First-principles data

MACE-MPA-0 (machine-learned potential) predicts that the Ru-Ni-Cu compound Ru4NiCu5 in #156 has a G_Hill of 78.32 GPa, a Young's modulus (Voigt–Reuss–Hill average) of 206.4 GPa, an elastic stiffness coefficient c11 of 316.0 GPa, an elastic stiffness coefficient c12 of 154.6 GPa, an elastic stiffness coefficient c13 of 115.5 GPa and an elastic stiffness coefficient c33 of 302.6 GPa.

PET-OMat-S (machine-learned potential) gives the Pd-Ag-Sn compound Pd4Ag3Sn2 in #12 a G_Hill of 25.11 GPa, a Young's modulus (Voigt–Reuss–Hill average) of 70.30 GPa, a VRH Poisson's ratio of 0.400, a polycrystalline P-wave velocity of 3.782 km s⁻¹, a polycrystalline shear wave velocity of 1.545 km s⁻¹ and a Debye temperature from elastic wave velocities of 201.3 K.

PET-MAD-S 1.6 (machine-learned potential) gives Hf2NbVN4 in P-1 (P-1 order with 80% unlike pairs) a G_Hill of 133.6 GPa, a Young's modulus (Voigt–Reuss–Hill average) of 339.7 GPa, a highest Γ-point phonon frequency of the simulation cell of 627.5 1/cm, an energy relative to the Cm ordering of -0.669 meV per atom, a VRH Poisson's ratio of 0.272 and a polycrystalline P-wave velocity of 6.322 km s⁻¹.

PBEsol+DMFT gives the cadmium tungsten niobium nitride Cd2WNbN4 in #187 (at 10 GPa) a max. long-lived d moment (PM state) of 0.251 Bohr magnetons, a maximum equal-time d-shell moment of 1.571 Bohr magnetons and a quasiparticle mass enhancement factor m*/mb of 1.177.

LDA predicts that the Pd-Au-Ag-Sn compound PdAuAg2Sn6 in #3 (uniaxial strain ∥ [100]: +1.6%) has a density of states within about 0.2 eV of the Fermi energy of 0.409 states/eV per atom.

rVV10 gives C2H12Ga2N2 in P21/c (at 2 GPa) (remark: doubtful) an average electron effective mass of 1.54 m₀.

PBEsol predicts that CuO6Si2Zn in #156 has a formation enthalpy of -1.60 eV/atom.

PBEsol+D3 gives Cd5Se4Te in R3m (+1% biaxial strain in the (11-20) plane) a computed E_gap of 0.00 eV. Experimentally, CdSe0.8Te0.2 (alloy, P63mc) has a band gap of 1.56 eV (film, optical absorption).

PBEsol predicts that carborundum in #115 has an average volume per atom of 10.5 Å3/atom. In the lab, SiC (R3m) shows a volume of 10.35 Å³/atom (diffraction).

HSE06 gives strontium hafnium oxide in #63 an average volume per atom of 20.9 Å3/atom.

HSE06 gives the strontium calcium thallium oxide SrCa2Tl4O9 in #155 a computed E_gap of 1.17 eV.

optB88-vdW gives the cesium niobium nitride CsNbN2 in #227 a formation enthalpy of -1.29 eV/atom.

revTPSS gives AsPbSe in #52 a density of states within about 0.4 eV of the Fermi energy of 0.396 states/eV per atom.

PBEsol+D3(BJ) predicts that C6H3Cl3 in #15 (biaxial ε∥ = -0.8%, (001) plane) has a computed E_gap of 3.71 eV.

PBEsol gives FePt4Zn in P4/mmm an average volume per atom of 14.1 Å3/atom.

HSE06+D3 predicts that ClIZr in #1 (P1-ordered) has a computed E_gap of 0.91 eV.

r2SCAN predicts that the calcium cadmium niobium oxide CaCdNb4O12 in #12 (-1.5% [010] uniaxial strain, lateral dimensions fixed) has an average electron effective mass of 1.53 m₀.

SCAN+rVV10 gives the nickel sulfide Ni3S in #12 (shear strain of +1.8% between the [010] and [100] directions) a computed E_gap of 0.00 eV.

MACE-MPA-0 (machine-learned potential) predicts that B2PbSnTi4 in #10 has a G_Hill of 49.88 GPa, a Young's modulus (Voigt–Reuss–Hill average) of 129.0 GPa, a VRH Poisson's ratio of 0.293, a polycrystalline P-wave velocity of 4.996 km s⁻¹, a polycrystalline shear wave velocity of 2.704 km s⁻¹ and a Debye temperature from elastic wave velocities of 353.6 K.

PBEsol predicts that AuCd2GaS4 in I-42m has a computed E_gap of 0.29 eV.

r2SCAN gives TaMnIrNi in Pmmm (remark: doubtful) an element-resolved orbital moment for the most magnetic element of 0.020 Bohr magnetons.

PET-OMat-S (machine-learned potential) gives the magnesium manganese silicide MgMnSi in #129 an average volume per atom of 15.5 Å3/atom.

PBEsol predicts that the Ti-Nb-Mo compound TiNb2Mo in #71 has an average volume per atom of 16.5 Å3/atom.

AM05 predicts that the sodium aluminum hydride Na2AlH5 in #123 has a formation enthalpy of -0.09 eV/atom.